Simulation summary

Q: What does EV93 give for the (010) surface of AgGaO2 (Pna21) (14.2 Å film)?
A: The calculated smallest direct gap is 0.824 eV.
In the lab, bulk AgGaO2 (Pna21) shows a band gap of 2.19 eV (powder).

Q: What does sX-LDA give for the (10-10) surface of ZnPbF6 (R-3) (4.6 Å film)?
A: The calculated smallest direct gap is 1.764 eV.

Q: What does HISS give for Ruddlesden-Popper Sr2TiO4?
A: The calculated smallest direct gap is 4.503 eV.

Task: estimate the HSE06 result for Cs3AuGe4 (Pmmn).
Answer: calculated smallest direct gap 1.479 eV

Task: estimate the HISS result for the (010) Mg2ZnO3 surface (Ama2) (7.9-Å-thick slab).
Answer: calculated smallest direct gap 4.726 eV

Q: What does HISS give for the (11-20) Zr2N2Te surface (P63/mmc) (3.7-Å-thick slab)?
A: The calculated smallest direct gap is 2.022 eV.

Task: estimate the HSE06 result for the (100) MgZnO2 surface (Pmma) (14.8-Å-thick slab).
Answer: calculated smallest direct gap 4.106 eV
As measured, MgZnO2 (alloy, P63mc) has a band gap of 4.5 eV (film).

Task: estimate the HSE06 result for the (110) Ag2ClBr surface (Fmm2) (8.1-Å-thick slab).
Answer: calculated smallest direct gap 3.481 eV

Q: What does r2SCAN give for the (11-20) BaCu2Se2 surface (P-3m1) (10.4-Å-thick slab)?
A: The calculated smallest direct gap is 1.171 eV.
Experiment gives bulk BaCu2Se2 (Pnma) a band gap of 1.63 eV (diffuse reflectance).

Q: What does optB86b-vdW give for V2O5 (C2/m)?
A: The calculated smallest direct gap is 1.912 eV.
In the lab, V2O5 (Pmmn) shows a smallest direct gap of 2.3 eV (powder, diffuse reflectance).

Q: What does PBEsol give for the (100) Li2MgTiO4 surface (I-4m2) (10.1-Å-thick slab)?
A: The calculated smallest direct gap is 2.017 eV.

Q: What does HISS give for MgBe2Te3 (Cc)?
A: The calculated smallest direct gap is 3.360 eV and the directionally averaged hole effective mass (harmonic mean) is 0.334 mₑ.